Simulation summary

compound & symmetry & case & theory & remark & result & experimental value \\
\hline
InGaSe2 & R3m & sheet, 4 layers & LDA & doubtful & ionization potential (IP) 5.75 eV & - \\
Al$_{2}$NP & #166 & neutral vacant aluminum site (Va$_{\mathrm{Al}}$), 28 atoms/cell & GGA-PBEsol & - & N(E) within ~0.4 eV of E$_{F}$ 0.157 states/eV per atom & - \\
Pb5CdTe6 & P-1 & neutral Te-on-Pb antisite (site 2 of 3), 24-atom cell & optB88-vdW & - & calculated largest E$_{g}$ near the Fermi energy 0.576 eV; calculated energy gap between occupied and unoccupied states 0.576 eV & - \\
IrPd$_{2}$NiGe$_{2}$ & #11 & neutral iridium-on-palladium antisite defect (Ir$_{\mathrm{Pd}}$) (7-fold site), 24 atoms per supercell, pure elements as reference & GGA-PBE & - & E$_{f}$ 1.16 eV & - \\
Nb2CN & P3m1 & (11-20) surface, 4.9 Å film & PW91 & - & N(E) within ~0.2 eV of E$_{F}$ 0.360 states/eV per atom & - \\
Ge$_{2}$Sb$_{2}$Te$_{5}$ & #8 & - & GGA-PBE & - & cell volume per atom 32.2 A^3/atom & - \\
ZrTiN$_{2}$ & #156 & tungsten-on-zirconium substitution (W$_{\mathrm{Zr}}$), 1 out of 9 & LAK & doubtful: it includes the strain energy of another functional's geometry & substitutional energy 2.87 eV & - \\
Mg$_{4}$SnSiGe$_{2}$O$_{12}$ & #1 & - & PBEsol+D3(BJ) & doubtful: it includes the strain energy of another functional's geometry & E$_{f}$ -2.23 eV per atom & - \\
MoSi$_{4}$C$_{5}$ & #160 & nitrogen-on-carbon substitution (N$_{\mathrm{C}}$) (site 1 of 5), 20% N-doped & GGA-PBEsol & doubtful: the average over energy may be far from the value at the Fermi level itself, and can even change the other way & N(E) within ~0.4 eV of E$_{F}$ 0.189 states/eV per atom & - \\
ε-MoO$_{3}$ & - & 2D slab, 2-layer & vdW-DF2 & - & cleavage energy E$_{cl}$ 0.39 J/m2 & - \\
hcp Pd & #194 & (0001) slab, film 9.1 angstroms in thickness & LDA & - & N(E) within ~0.2 eV of E$_{F}$ 2.258 states/eV per atom & - \\
WGeSi & - & (110) thin film, ca. 14 Å thick, outermost germanium exchanged for platinum & GGA-PBEsol & - & calculated E$_{g}$ 0.00 eV & - \\
HfZrTiN3 & C2 & B substituting for N (site 2 of 3), 1 in 15 & GGA-PBEsol & - & substitutional energy 2.49 eV & - \\
HfZrCN & #160 & (11-20) slab, film 9.8 angstroms in thickness & r²SCAN & - & vacuum work function 3.09 eV & - \\
FeCo$_{3}$Pd$_{2}$ & #156 & copper-on-iron substitution (Cu$_{\mathrm{Fe}}$) (next to 6 Fe and 6 Pd), 16.7% Cu-doped & GGA-PBEsol & - & N(E) within ~0.4 eV of E$_{F}$ 1.092 states/eV per atom; near-E$_{F}$ spin polarization -46.74 %; total magnetization of the cell 45.72 Bohr magnetons; largest local magnetic moment (spin contribution) 2.881 Bohr magnetons & - \\
CdSnO$_{3}$ & #12 & neutral vacant tin site (Va$_{\mathrm{Sn}}$), 30 atoms/cell & GGA-PBEsol & - & average outward breathing displacement of the defect's nearest neighbours 0.071 angstrom; maximum host-atom displacement 0.578 angstrom & - \\
Rb$_{2}$CaSnCl$_{6}$ & #146 & - & B3LYP & - & calculated largest E$_{g}$ near the Fermi energy 5.032 eV; calculated energy gap between occupied and unoccupied states 5.032 eV & - \\
Al2PAs & R3m & (11-20) surface, 13.8 Å film & HSE06 & - & calculated E$_{g}$ 1.55 eV & - \\
AuCrS2 & R-3m, No. 166 & neutral point defect V_{Cr}, 32-atom supercell, elemental reference states & WC & doubtful: it includes the strain energy of another functional's geometry & E$_{f}$ 3.46 eV & - \\
Y$_{3}$CdAlS$_{7}$ & #173 & - & GGA-PBEsol & - & calculated E$_{g}$ 2.13 eV & - \\
Si$_{3}$N$_{4}$ & - & (0001) thin film, ca. 7 Å thick, outermost nitrogen exchanged for arsenic & LDA & - & EA 4.35 eV & - \\
Ti$_{5}$CN$_{4}$ & #166 & zirconium-on-titanium substitution (Zr$_{\mathrm{Ti}}$) (site 1 of 3), 6.67% Zr-doped & LDA & - & N(E) within ~0.4 eV of E$_{F}$ 0.353 states/eV per atom & - \\
AuZn & #194 & (11-20) slab, film 8.1 angstroms in thickness & PW91 & doubtful: it includes the strain energy of another functional's geometry & specific surface energy 0.60 J/m2 & - \\
beta-MoSi$_{2}$ & - & (11-20) slab, film 6.1 angstroms in thickness & GGA-PBEsol & - & specific surface energy 2.40 J/m2 & - \\
ScInN$_{2}$ & #123 & (110) slab, film 4.6 angstroms in thickness & LDA & - & specific surface energy 1.22 J/m2 & - \\
TiWO$_{5}$ & #26 & neutral vacant oxygen site (Va$_{\mathrm{O}}$) (site 5 of 5), 28 atoms/cell & r²SCAN & - & total magnetization of the cell 2 Bohr magnetons; largest local magnetic moment (spin contribution) 0.582 Bohr magnetons & - \\
beta-tin Si & - & (001) slab, film 7.2 angstroms in thickness & PET-OMAD-S (machine-learned potential) & - & specific surface energy 1.23 J/m2 & Si (Fd-3m): surface energy = 1.23 J/m² ({111} implied) \\
Al$_{4}$SbAs$_{3}$ & #111 & neutral aluminum-on-arsenic antisite defect (Al$_{\mathrm{As}}$) (site 2 of 2), +1.5% biaxial (001) strain, 64-atom supercell, elemental reference states & GGA-PBEsol & - & E$_{f}$ 3.17 eV & - \\
Al$_{5}$GaTe$_{3}$Se$_{3}$ & - & 2D slab & revPBE & doubtful & ionization potential (IP) 5.00 eV & - \\
beta-Zn$_{2}$V$_{2}$O$_{7}$ & #12 & (110) slab, film 5.0 angstroms in thickness & r²SCAN & - & specific surface energy 0.48 J/m2 & - \\
In$_{2}$Al$_{3}$As$_{5}$ & #8 & tin-on-arsenic substitution (Sn$_{\mathrm{As}}$) (site 2 of 3), 1 out of 15 & rev-vdW-DF2 & doubtful & substitutional energy 1.75 eV & - \\
alpha-PbO2-type SnO$_{2}$ & - & (001) slab, film 13.1 angstroms in thickness & HSE06@PBE & - & calculated E$_{g}$ 2.11 eV & SnO2 (Pbcn): band gap = 3.74 eV (film, optical transmission) \\